{"formula": "Bi4GeTe7", "sg": "P-3m1", "case": "(0001)-plane biaxial strain: -2%", "xc": "GFN1-xTB (tight binding)", "remark": "without LO-TO splitting", "highest phonon wavenumber at q = 0 (without LO–TO splitting) [cm⁻¹]": 200}
{"formula": "InLu2O6Sn3", "sg": "C2/m", "case": "-3% (010) biaxial strain, out-of-plane dimension fixed", "xc": "SevenNet-l3i5 (machine-learned potential)", "remark": "without LO-TO splitting", "highest phonon wavenumber at q = 0 (without LO–TO splitting) [cm⁻¹]": 538}
{"formula": "Ge2O8SiSn", "sg": "Cmmm", "xc": "GGA-PBEsol", "remark": "without LO-TO splitting", "highest phonon wavenumber at q = 0 (without LO–TO splitting) [cm⁻¹]": 833}
{"formula": "CO2", "sg": "Pnma", "case": "at a pressure of 1 GPa", "xc": "PET-OMAD-S+D3(BJ) (machine-learned potential)", "remark": "without LO-TO splitting", "highest phonon wavenumber at q = 0 (without LO–TO splitting) [cm⁻¹]": 2392, "experiment": "CO2 (alpha-CO2 (cubic), Pa-3): highest zone-centre phonon = 2344 cm⁻¹ (film, 65 K, infrared transmission spectroscopy)"}
{"formula": "In2MgSr", "sg": "Fm-3m", "xc": "DFT-LDA", "remark": "without LO-TO splitting", "highest phonon wavenumber at q = 0 (without LO–TO splitting) [cm⁻¹]": 155}
{"formula": "Al4GaN5", "sg": "R3m", "case": "at a pressure of 8 GPa", "xc": "r²SCAN", "remark": "without LO-TO splitting", "highest phonon wavenumber at q = 0 (without LO–TO splitting) [cm⁻¹]": 901}
{"formula": "AlO4Ta", "sg": "P2/c", "xc": "r²SCAN", "remark": "without LO-TO splitting", "highest phonon wavenumber at q = 0 (without LO–TO splitting) [cm⁻¹]": 865}
{"formula": "BaCuIr2", "sg": "R3m", "case": "-3.6% (0001) biaxial strain, out-of-plane dimension fixed", "xc": "r²SCAN", "remark": "without LO-TO splitting", "highest phonon wavenumber at q = 0 (without LO–TO splitting) [cm⁻¹]": 245}
{"formula": "rhombohedral perovskite CuLaO3", "xc": "r²SCAN", "remark": "without LO-TO splitting", "highest phonon wavenumber at q = 0 (without LO–TO splitting) [cm⁻¹]": 592}
{"formula": "Tl2BaPtO4", "sg": "I-4m2", "xc": "MACE-MPA-0 (machine-learned potential)", "remark": "without LO-TO splitting", "highest phonon wavenumber at q = 0 (without LO–TO splitting) [cm⁻¹]": 502}
{"formula": "IrTa2Ti3", "sg": "R-3m", "xc": "SevenNet-0 (machine-learned potential)", "remark": "without LO-TO splitting", "highest phonon wavenumber at q = 0 (without LO–TO splitting) [cm⁻¹]": 291}
{"formula": "Ag2S2SiTe2Zn", "sg": "Fmm2", "xc": "r²SCAN", "remark": "without LO-TO splitting", "highest phonon wavenumber at q = 0 (without LO–TO splitting) [cm⁻¹]": 431}
{"formula": "AuPt5", "sg": "P4/mmm", "xc": "HSE12", "remark": "without LO-TO splitting", "highest phonon wavenumber at q = 0 (without LO–TO splitting) [cm⁻¹]": 197}
{"formula": "Ca2GaIr2Si", "sg": "P4mm", "xc": "GGA-PBEsol", "remark": "without LO-TO splitting", "highest phonon wavenumber at q = 0 (without LO–TO splitting) [cm⁻¹]": 357}
{"formula": "AlAsIn2Sb4", "sg": "Pm", "xc": "DFT-LDA", "remark": "without LO-TO splitting", "highest phonon wavenumber at q = 0 (without LO–TO splitting) [cm⁻¹]": 320}
{"formula": "SZr2", "sg": "P63/mmc", "case": "uniaxially strained by +1.5% along [0001], zero transverse strain", "xc": "DFT-LDA", "remark": "without LO-TO splitting", "highest phonon wavenumber at q = 0 (without LO–TO splitting) [cm⁻¹]": 322}
{"formula": "LiBaP", "sg": "P-6m2", "xc": "PET-MAD-S 1.6 (machine-learned potential)", "remark": "without LO-TO splitting", "highest phonon wavenumber at q = 0 (without LO–TO splitting) [cm⁻¹]": 359}
{"formula": "BGa2P3", "sg": "P3m1", "case": "(0001)-plane biaxial strain: -1.5%", "xc": "GGA-PBEsol", "remark": "without LO-TO splitting", "highest phonon wavenumber at q = 0 (without LO–TO splitting) [cm⁻¹]": 719}
{"formula": "AlCuPt", "sg": "Ama2", "xc": "EAM (force field)", "remark": "without LO-TO splitting", "highest phonon wavenumber at q = 0 (without LO–TO splitting) [cm⁻¹]": 308}
{"formula": "C4SiTi2V", "sg": "P3m1", "case": "-1.5% [11-20] uniaxial strain", "xc": "GGA-PBEsol", "remark": "without LO-TO splitting", "highest phonon wavenumber at q = 0 (without LO–TO splitting) [cm⁻¹]": 781}
{"formula": "ZnIn2S2Se2", "sg": "C2", "xc": "GGA-PBEsol", "remark": "without LO-TO splitting", "highest phonon wavenumber at q = 0 (without LO–TO splitting) [cm⁻¹]": 308}
{"formula": "GaMn", "sg": "Pm-3m", "xc": "HSE", "remark": "without LO-TO splitting", "highest phonon wavenumber at q = 0 (without LO–TO splitting) [cm⁻¹]": 176}
{"formula": "GeSi", "sg": "Fmmm", "case": "at a pressure of 1 GPa", "xc": "DFT-LDA", "remark": "without LO-TO splitting", "highest phonon wavenumber at q = 0 (without LO–TO splitting) [cm⁻¹]": 498, "experiment": "Si0.5Ge0.5 (diamond-type random alloy, Fd-3m): highest zone-centre phonon = 490 cm⁻¹ (film, 300 K, Raman scattering)"}
{"formula": "Al2Co2SiSn", "sg": "Imma", "xc": "MACE-MPA-0 (machine-learned potential)", "remark": "without LO-TO splitting", "highest phonon wavenumber at q = 0 (without LO–TO splitting) [cm⁻¹]": 370}